## N2SrZn2 in #10, -0.8% uniaxial strain parallel to [100]
optB88-vdW results
volume: 15.0 Å³ per atom

## ordered Mn3Sn0.5Ge0.5C in #123, (001) in-plane biaxial strain of -1.5%
DFT-PBE results
net magnetic moment: 0.61 μB per atom
lab value: unstrained Mn3Sn0.5Ge0.5C (alloy, Pm-3m): saturation moment per atom 0.144 μB (1.8 K, isothermal magnetization M(H))

## ZrSiGe2 in P3m1
MACE-MPA-0 (machine-learned potential) results
lowest optical phonon at the zone centre (negative if imaginary): -61.76 cm⁻¹

## LuO7Si2Y in #5, +0.75% uniaxial strain parallel to [010]
RPBE results
calculated smallest direct gap: 5.147 eV

## TiTaCo3Al3 in Pmm2
DFT-r2SCAN results
density of states within about 0.2 eV of the Fermi level: 0.834 states/eV per atom

## ordered Zr0.5Hf0.5O2 in #115
AM05 results
calculated smallest direct gap: 4.357 eV

## Hg2P2Pb in #63
PET-OMAD-S (machine-learned potential) results
formation energy: 0.08 eV per atom

## InN4Sc2Y in #119
PET-MAD-S 1.6 (machine-learned potential) results
elastic constant C44: 135.7 GPa

## AuScZn2 in #225
PET-OMAD-S (machine-learned potential) results
volume: 15.7 Å³ per atom

## zincblende MgSe
DFT-PBEsol results
Poisson's ratio (Hill average): 0.358
longitudinal speed of sound in a polycrystal: 4.544 km/s
transverse speed of sound in a polycrystal: 2.135 km/s
elastic Debye temperature: 241.1 K

## Co6LiP4 in #187
DFT-PBE results
volume: 11.2 Å³ per atom

## LaTe4V in #10
DFT-HSE06 results
largest spin moment on one atom: 1.861 μB